First-principles data

[PET-OMat-S (machine-learned potential)] Zn₂SSe (P3m1, trigonal), +1.6% isotropic strain within the (0001) plane: volume per atom = 22.4 Å³/atom
[optB88-vdW] AlInAs₂ (P3m1, trigonal), ε_[0001] = +1.2%, uniaxial: electron band mass = 0.04 mₑ
[SevenNet-l3i5 (machine-learned potential)] MnFe2Al (I4/mmm), +1.5% biaxial strain in the (100) plane, other dimensions held: max. Γ phonon freq. (computed cell) = 388.8 1/cm, total energy per atom referenced to zero strain = 6.536 meV/atom, average in-plane stress (tensile positive) = 5.822 GPa
[PBE0@PBE] wurtzite LiBr: theoretical direct gap Eg,dir = 6.881 eV; vs observed: LiBr (Fm-3m): band gap 7.6 eV
[GFN1-xTB (tight binding)] GeSi₅N₈ (R3̄m, rhombohedral) (remark: doubtful): reciprocal of the direction-averaged inverse hole effective mass = 3.160 mₑ
[SevenNet-0 (machine-learned potential)] Pb₂SbF (P4/mmm, tetragonal): volume per atom = 28.4 Å³/atom
[r2SCAN] GeSi2O6 (C222): theoretical band gap = 5.11 eV
[MACE-MPA-0 (machine-learned potential)] Y3AlO6 (Cm): volume per atom = 14.9 Å³/atom
[PBEsol+U] RuFeTe4 (P2/m): theoretical direct gap Eg,dir = 0.884 eV
[PET-OMAD-S (machine-learned potential)] RuAl2B6 (R-3m), R-3m order with 67% unlike pairs: volume per atom = 8.4 Å³/atom
[PET-OMAD-S (machine-learned potential)] KScSTe (Pmm2) (remark: without LO-TO splitting): highest Γ-point phonon frequency = 315 1/cm
[PET-MAD-S 1.6 (machine-learned potential)] Ga₃AlPBi₃ (Cm, monoclinic): enthalpy of formation = -0.08 eV per atom